DFT results

1. Na₂(HF)₄F₂·H₂O [C2, monoclinic]: r²SCAN+rVV10 volume per atom 9.9 Å3/atom
2. Li₂HgSn [P4/nmm, tetragonal]: r2SCAN volume per atom 19.6 Å3/atom
3. Rb₃Cr₄O₁₂ [R3, rhombohedral]: r²SCAN+rVV10 volume per atom 15.9 Å3/atom
4. LiIn₂ [P6₃/mmc, hexagonal]: r2SCAN volume per atom 24.1 Å3/atom
5. RbBeP [P4/nmm]: r²SCAN+rVV10 volume per atom 21.0 Å3/atom
6. CsZnCrSe₃ [Cmcm, orthorhombic]: r²SCAN+rVV10 volume per atom 25.8 Å3/atom
7. CsBaCl₃ [I4/mcm, tetragonal]: r²SCAN+rVV10 volume per atom 39.0 Å3/atom
8. Zn₂MnPd₂O₈ [C2/m, monoclinic]: r²SCAN+rVV10 volume per atom 10.8 Å3/atom
9. Li₄CuCl₅ [P2/c, monoclinic]: r2SCAN volume per atom 17.8 Å3/atom
10. Ba2SmMoO6 [Fm-3m]: PBE volume per atom 15.6 Å3/atom [expt.: Ba2SmMoO6 (I4/mmm): volume 15.25 Å³/atom (diffraction)]
11. Au₃P₃H₄ [I2₁2₁2₁, orthorhombic]: r2SCAN volume per atom 18.3 Å3/atom
12. Cu3TaTe4 [P-43m]: r²SCAN+rVV10 volume per atom 25.7 Å3/atom
13. PbZnF₆ [R3̄, rhombohedral]: r²SCAN+rVV10 volume per atom 13.3 Å3/atom [expt.: volume 13.86 Å³/atom (diffraction)]
14. NaB₂F₇ [C2/c, monoclinic]: r2SCAN volume per atom 14.7 Å3/atom
15. Ba₆Mn₂PdTe₃O₁₈ [Immm, orthorhombic]: r²SCAN+U volume per atom 14.0 Å3/atom
16. LiHgAlCl₄ [I4̄, tetragonal]: HSEsol volume per atom 32.7 Å3/atom
17. PbGe₂O₆ [P3̄1m, trigonal]: r2SCAN volume per atom 10.8 Å3/atom
18. La₂NiCoO₆ [R3̄, rhombohedral]: r²SCAN+U volume per atom 11.4 Å3/atom
19. FeTi₂S₅ [Cmcm, orthorhombic]: PBEsol volume per atom 18.9 Å3/atom
20. CsFeGe₂O₆ [P1, triclinic]: r²SCAN+U volume per atom 17.1 Å3/atom
21. Zr₅Te₄ [I4/m, tetragonal]: PBE volume per atom 25.4 Å3/atom [expt.: volume 24.74 Å³/atom (293 K, diffraction)]
22. Al17Mo4S32 [Cmm2]: r2SCAN volume per atom 18.0 Å3/atom
23. LiMnOCl [C2/m, monoclinic]: r2SCAN volume per atom 13.3 Å3/atom
24. Ba₂BeWO₆ [Fm3̄m, cubic]: r2SCAN volume per atom 12.3 Å3/atom
25. Ba₃SiO₃ [P4/nbm, tetragonal]: r2SCAN volume per atom 21.8 Å3/atom
26. K₂Ag₂HfS₄ [C222, orthorhombic]: r²SCAN+rVV10 volume per atom 25.7 Å3/atom
27. PdCuSn [P-62m]: r2SCAN volume per atom 17.0 Å3/atom
28. YAu [Pnma, orthorhombic]: PBE volume per atom 24.2 Å3/atom [expt.: YAu (Pm-3m): volume 22.54 Å³/atom (diffraction)]
29. Be₅B₂C₂ [P3m1, trigonal]: r²SCAN+rVV10 volume per atom 6.7 Å3/atom
30. Ba₂LuNbO₆ [Fm3̄m, cubic]: PBE volume per atom 15.0 Å3/atom
31. Cs₂Na₂HfTe₄ [C222, orthorhombic]: HSE06 volume per atom 45.4 Å3/atom
32. Fe2RhPd [I4/mmm]: r2SCAN volume per atom 13.6 Å3/atom